Calculated properties

Crystal, Symmetry, Theory, Remark, Result, measured
Mg4SSe2Te, Pmm2, PET-OMAD-S+D3(BJ) (machine-learned potential), -, shear modulus (Hill average) 12.38 GPa; Young's modulus (Hill average) 34.20 GPa, -
FePt2Ni2, Imm2, EAM (force field), -, shear modulus (Hill average) 47.79 GPa; Young's modulus (Hill average) 132.2 GPa; Poisson's ratio (Hill average) 0.383; longitudinal speed of sound in a polycrystal 4.081 km/s; transverse speed of sound in a polycrystal 1.778 km/s; elastic Debye temperature 258.4 K, -
TaAs, I41md, PBEsol, -, shear modulus (Hill average) 95.88 GPa; Young's modulus (Hill average) 246.5 GPa; elastic constant C11 305.0 GPa; elastic constant C12 170.4 GPa; elastic constant C13 133.7 GPa; elastic constant C33 253.9 GPa, -
ZrNb2MoN4, P2/m, MACE-MPA-0 (machine-learned potential), -, shear modulus (Hill average) 134.2 GPa; Young's modulus (Hill average) 354.8 GPa, -
titanium orthosilicate, F-43m, PBE, -, shear modulus (Hill average) 25.51 GPa; Young's modulus (Hill average) 71.10 GPa; elastic constant C11 133.8 GPa; elastic constant C12 100.3 GPa; elastic constant C44 33.83 GPa, -
Hf3Si3N8, R-3m, PET-MAD-S 1.6 (machine-learned potential), -, shear modulus (Hill average) 159.2 GPa; Young's modulus (Hill average) 394.9 GPa; elastic constant C11 476.6 GPa; elastic constant C12 145.2 GPa; elastic constant C13 126.7 GPa; elastic constant C33 534.4 GPa, -
indium mononitride, -, PBE, doubtful, shear modulus (Hill average) 51.57 GPa; Young's modulus (Hill average) 135.5 GPa; elastic constant C11 197.3 GPa; elastic constant C12 94.24 GPa; elastic constant C13 75.81 GPa; elastic constant C33 204.7 GPa, "C12 104 GPa (298 K); InN (P63mc): C11 225 GPa (film, grazing-incidence inelastic x-ray scattering), C13 108 GPa (film, grazing-incidence inelastic x-ray scattering), C33 265 GPa (film, grazing-incidence inelastic x-ray scattering)"
NbTi2SnO8, Imm2, SevenNet-0 (machine-learned potential), -, shear modulus (Hill average) 77.85 GPa; Young's modulus (Hill average) 204.8 GPa; Poisson's ratio (Hill average) 0.315; longitudinal speed of sound in a polycrystal 7.462 km/s; transverse speed of sound in a polycrystal 3.875 km/s; elastic Debye temperature 570.1 K, -
h-scandium(III) nitride, -, PET-OMat-S (machine-learned potential), -, shear modulus (Hill average) 75.04 GPa; Young's modulus (Hill average) 193.6 GPa; Poisson's ratio (Hill average) 0.290, -
PbSi3Ge4, P3m1, SevenNet-0 (machine-learned potential), doubtful: it relaxed to a cell whose proportions differ from the given one's by over 8%, shear modulus (Hill average) 13.09 GPa; Young's modulus (Hill average) 36.32 GPa; elastic constant C11 76.92 GPa; elastic constant C12 37.98 GPa; elastic constant C13 42.17 GPa; elastic constant C33 85.20 GPa, -
Ta2NbC3, P-6m2, PET-OMAD-S (machine-learned potential), -, shear modulus (Hill average) 122.8 GPa; Young's modulus (Hill average) 319.3 GPa; elastic constant C11 431.6 GPa; elastic constant C12 148.5 GPa; elastic constant C13 165.2 GPa; elastic constant C33 614.6 GPa, -
RhCo4, R-3m, PET-OMat-S (machine-learned potential), -, shear modulus (Hill average) 103.0 GPa; Young's modulus (Hill average) 258.6 GPa; elastic constant C11 347.8 GPa; elastic constant C12 106.9 GPa; elastic constant C13 78.55 GPa; elastic constant C33 360.6 GPa, -